Task: estimate the VASP (PBEsol with hybrid band edges) result for Si grown at 650 °C and doped with Ga to 10^19.8 cm⁻³ (remark: in holes, at the solubility limit).
Answer: log10 of the maximum achievable doping in cm⁻³ 18.63

Task: estimate the r2SCAN result for matlockite ClFPb.
Answer: atomic volume 20 A^3/atom
As measured, it has a volume of 20.32 Å³/atom (diffraction).

Q: What does r2SCAN+rVV10 give for Pt₂SnTi (#225)?
A: The formation energy per atom is -0.7 eV/atom.

Task: estimate the r2SCAN result for AlMg₂Rh₂ (#139).
Answer: magnetic moment 0.0 μ_B/atom

Q: What does r2SCAN give for HfReSi₂ (#55)?
A: The magnetic moment is 0.0 μ_B/atom.

Q: What does our DFT code (PBEsol) give for Si: silicon with 1 F and 1 Sn added, and 3 Si removed, in charge state −1, structure 0fb95c?
A: The relative energy (starting structure = 0) is -1.44 eV.

Task: estimate the VASP (r2SCAN) result for GaAs doped with zinc to a concentration of 1.1×10¹⁵ cm⁻³ at a strain of +0.51%.
Answer: dopant binding energy EB 21.9 meV, √⟨r²⟩ 4.30 nm and temperature at which carriers freeze out 52.1 K

Q: What does r2SCAN give for GePtRh (#62)?
A: The volumetric mass density is 14.07 g/cm³, the ΔE vs. competing phases is 72 meV per atom, the cohesive energy (E_coh) is 5.44 eV/atom and the DOS at the Fermi level is 0.49 per eV per atom.

Task: estimate the VASP (PBE) result for 4 um 3C-BN with 4E15/cm3 doping (remark: an upper limit).
Answer: base-10 logarithm of the tunnel current density at breakdown -20 A/cm²

Q: What does PBE give for La₃Mg (110) (#221)?
A: The E_surf is 0.9 J/m2.

Q: What does r2SCAN give for CeInNi₄ (#216)?
A: The largest atom-resolved magnetic moment is 0.15 μ_B, the saturation magnetisation μ_0M_s is 0.05 T, the magnitude of the spin polarisation P at the Fermi energy is 5 % and the energetic preference for ferromagnetism over the lowest-lying alternative ordering is 1 meV per magnetic atom.

Task: estimate the r2SCAN+rVV10 result for BiLiSc (#129).
Answer: atomic volume 26 A^3/atom

Q: What does our DFT code (r2SCAN) give for GaP grown at 900 °C (anion share 0) with Be at a doping level of 10^18.8 cm⁻³?
A: The log₁₀(p/cm⁻³) is 18.80, the acceptor ionization energy is 0.0392 eV, the base-10 logarithm of the equilibrium solubility in cm⁻³ is 19.40 and the supersaturation expressed as a chemical potential difference is -0.283 eV.

Task: estimate the r2SCAN+D4 result for ZnSbO2Br (P4mm).
Answer: atomic volume 18 A^3/atom

Task: estimate the r2SCAN result for Ba₂FO₃Y (001) (#129).
Answer: ionization potential (IP) 4.1 eV

Q: What does HSE06+D3 give for CdGa₂S₄ (#115)?
A: The magnetic moment is 0.0 μ_B/atom.

Task: estimate the a learned potential, on slabs that it relaxed and DFT didn't result for InO₄Sb (#109).
Answer: Wulff-averaged surface energy from slabs optimized by a machine learning interatomic potential without DFT relaxation 1.54 J/m2, surface area share of the dominant form in the equilibrium morphology (slabs relaxed by ML potential, not DFT) 39 %, flatness of the equilibrium crystal shape from slabs relaxed with a machine-learning potential rather than DFT 1, Wulff shape elongation (MLIP-relaxed slabs, no DFT relaxation) 1.61 and sphericity of the equilibrium crystal shape from slabs relaxed with a machine-learning potential rather than DFT 0.92

Q: What does HSE06+D3 give for Li₂O₃Pb (#15)?
A: The calculated VBM–CBM gap is 2.6 eV.

Task: estimate the r2SCAN result for smithsonite (CO₃Zn).
Answer: volumetric mass density 4.46 g/cm³, ΔE vs. competing phases -101 meV per atom and cohesive energy (E_coh) 5.10 eV/atom
In experiments on it, the density is 4.4 g/cm³ (smithsonite).

Q: What does HSE06 give for LaSeTeTl (#156)?
A: The calculated VBM–CBM gap is 1.2 eV.

Task: estimate the r2SCAN result for Lu₂O₂S (#164).
Answer: volumetric mass density 8.95 g/cm³, ΔE vs. competing phases -96 meV per atom and cohesive energy (E_coh) 6.92 eV/atom
Experiment gives it a density of 9.02 g/cm³ (hexagonal).

Q: What does r2SCAN give for scheelite-type AgO₄Re?
A: The magnetic moment is 0.0 μ_B/atom.

Task: estimate the HSE06+D3 result for MgTeO3 (R-3).
Answer: magnetic moment 0.0 μ_B/atom

Task: estimate the DFT code (r2SCAN) result for SnSe grown at 500 °C (anion share 1) with Na at a doping level of 10^19.5 cm⁻³.
Answer: log₁₀(p/cm⁻³) 20.04, common logarithm of the compensating charge per cubic centimetre 14.08, base-10 logarithm of the equilibrium solubility in cm⁻³ 20.38 and supersaturation expressed as a chemical potential difference -0.228 eV

Task: estimate the r2SCAN result for Ba2Pd6Cd (R-3m).
Answer: volumetric mass density 9.14 g/cm³, ΔE vs. competing phases 5 meV per atom, cohesive energy (E_coh) 3.86 eV/atom and DOS at the Fermi level 0.31 per eV per atom

Task: estimate the r2SCAN+rVV10 result for BiLa₄ (310) (#87).
Answer: workfunction 3.0 eV

Task: estimate the evGW0 from r2SCAN result for AlO₆Sr₂V (#225).
Answer: evGW0 direct band gap 3.29 eV

Task: estimate the r2SCAN result for Al₂B₃ (#166).
Answer: formation energy per atom 0.0 eV/atom

Q: What does our DFT code (PBEsol) give for Ir in contact with BaZrO₃ having BO₂ termination, a strain of −2% and a near-surface region containing Sr and Ti?
A: The dead-layer equivalent oxide thickness is 0.223 Å of SiO₂ and the work of separation is 3.41 J/m2.

Task: estimate the PBEsol result for In₄PAs₃ grown cation layer first on Al₃GaSb₄ strained by +0%, with Ge–Ge pairs incorporated.
Answer: abs(ε_barrier) 1.85 %

Task: estimate the r2SCAN+rVV10 result for Hf2N2Te (I4/mmm).
Answer: volumetric mass density 10.04 g/cm³, ΔE vs. competing phases 92 meV per atom and cohesive energy (E_coh) 6.69 eV/atom

Task: estimate the DFT code (PBEsol) result for GaAs: GaAs with 1 As, 1 Zn and 1 H added, and 2 Ga removed, in charge state −2, structure 18fff3.
Answer: relative energy (starting structure = 0) 0.02 eV